Computed values

PdAsS [P213] was studied in r²SCAN, where its volume equals 18 Å³/atom. In the lab, it shows a volume of 17.56 Å³/atom (diffraction).

rhombohedral Rb3Ba5Au10Sn2 [R-3m] was studied in GGA-PBE, where its volume equals 36 Å³/atom.

cubic BaLa2O4 [Fd-3m] was studied in GGA-PBE, where its volume equals 21 Å³/atom.

Within r²SCAN, orthorhombic ZnGe3AsF [Imma] is found to have a volume of 21 Å³/atom.

Within r2SCAN+U, tetragonal La2CeNiO6 [P4/mmm] is found to have a volume of 14 Å³/atom.

hexagonal DyCo3B2 [P6/mmm] was studied in r²SCAN, where its volume equals 11 Å³/atom. Measurements on it find a volume of 11.13 Å³/atom (diffraction).

Within r2SCAN+rVV10, trigonal NaYPo2 [P-3m1] is found to have a volume of 34 Å³/atom.

Within r²SCAN, orthorhombic BaPrNi2 [Pmmn] (spin-paired calculation) is found to have a volume of 28 Å³/atom.